## TaVO5 (Pm), at 15 GPa
PBE results
volume: 11.1 Å³ per atom
measured: TaVO5 (Pnma) at ambient pressure: volume 16.19 Å³/atom (diffraction)

## nickel platinum silicide (NiPt3Si4) (Pm), biaxially strained by +3% in the (100) plane
SevenNet-0 (machine-learned potential) results
volume: 15.0 Å³ per atom

## trigonal Te (P3121), -1.5% biaxial strain in the (0001) plane
LDA results
volume: 30.8 Å³ per atom
measured: unstrained Te (P3221): volume 33.77 Å³/atom (diffraction)

## WMoO6 (Imma), at 3 GPa
rev-vdW-DF2 results
volume: 13.8 Å³ per atom

## Ti2VCN2 (C2/m)
LDA results
volume: 9.0 Å³ per atom

## lanthanum iron phosphide (LaFe2P2) (I4/mmm)
RPBE results
volume: 16.3 Å³ per atom

## ordered In0.5Ga0.5P0.5Sb0.5 (R3m), under uniaxial strain of +3% in the [11-20] direction
PBEsol results
volume: 27.4 Å³ per atom

## intermetallic Mo6TiPt (Pm-3)
PBEsol results
volume: 15.3 Å³ per atom

## high quartz (silica), under uniaxial strain of -2.4% in the [1-100] direction
Vashishta (force field) results
volume: 13.2 Å³ per atom
measured: unstrained SiO2 (P6222): volume 13.23 Å³/atom (diffraction)

## CoNi2Ge6 (I4/mmm), +1% biaxial strain in the (001) plane
LDA results
volume: 14.6 Å³ per atom

## intermetallic Ti2MoNbRu4 (Pmmm)
r²SCAN results
volume: 14.8 Å³ per atom

## KAgO (I4/mmm)
PBEsol results
volume: 21.6 Å³ per atom
measured: volume 22.40 Å³/atom (diffraction)

## intermetallic Co5Cu (P-6m2), biaxially strained by +1.5% in the (0001) plane
MEAM (force field) results
volume: 11.4 Å³ per atom

## sodium tungsten sulfide (NaW2S4) (P2/m)
PBE results
volume: 19.6 Å³ per atom

## antimony trioxide (Fdd2)
PBEsol results
volume: 20.9 Å³ per atom
measured: Sb2O3 (Fd-3m): volume 17.17 Å³/atom (diffraction)

## hafnium tin oxide (HfSnO4) (P2_1/m)
MACE-MPA-0 (machine-learned potential) results
volume: 12.0 Å³ per atom

## intermetallic ZrAg2 (I4/mmm)
PBEsol results
volume: 18.3 Å³ per atom

## titanium dioxide (Pnma), biaxially strained by +3% in the (001) plane
PET-OMat-S (machine-learned potential) results
volume: 17.3 Å³ per atom
measured: unstrained TiO2 (P42/mnm): volume 10.41 Å³/atom (diffraction)

## nickel platinum silicide (Ni3PtSi4) (Pm), under uniaxial strain of -1.2% in the [001] direction
PET-OMAD-S (machine-learned potential) results
volume: 12.6 Å³ per atom

## niobium tungsten rhenium sulfide (NbW2ReS8) (P3m1)
PBE+D3(BJ) results
volume: 17.6 Å³ per atom

## palladium nickel silicide (Pd2NiSi6) (P-3m1)
PET-OMat-S (machine-learned potential) results
remark: doubtful: it relaxed to a cell whose proportions differ from the given one's by over 8%
volume: 15.3 Å³ per atom

## nickel monosilicide (Pmmn)
PET-OMat-S (machine-learned potential) results
volume: 11.6 Å³ per atom
measured: NiSi (Pnma): volume 12.10 Å³/atom (diffraction)

## ordered TaW0.5Mo0.5Se4 (P3m1), biaxially strained by -3% in the (0001) plane
PBE+D3(BJ) results
volume: 19.6 Å³ per atom

## InAlO3 (P63/mmc), at 1.5 GPa
PBEsol results
volume: 10.8 Å³ per atom

## lead zirconium titanium oxide (Pb3ZrTi2O9) (P4/mmm)
PBEsol results
volume: 12.8 Å³ per atom

## In3Al2P5 (I-4m2)
MACE-MPA-0+D3(BJ) (machine-learned potential) results
volume: 23.4 Å³ per atom

## ZrHf2S3Se3 (P3m1), biaxially strained by +0.75% in the (0001) plane
r2SCAN+D3(BJ) results
volume: 24.0 Å³ per atom

## AsRuO3 (R3m), biaxially strained by +1.6% in the (0001) plane
r²SCAN results
volume: 13.4 Å³ per atom

## ordered Rb1.5K1.5AuO (P-4m2), under uniaxial strain of +1.2% in the [110] direction
PBE results
volume: 33.0 Å³ per atom

## rock-salt lead selenide (Fm-3m)
RPBE results
volume: 31.0 Å³ per atom
measured: volume 28.45 Å³/atom (120 K, diffraction)

## intermetallic RuNiGaAl (P4mm)
PBEsol results
volume: 12.6 Å³ per atom

## ordered Sn0.5Ge0.5OS (Cmmm), at 12 GPa
revPBE+D3(BJ) results
volume: 14.2 Å³ per atom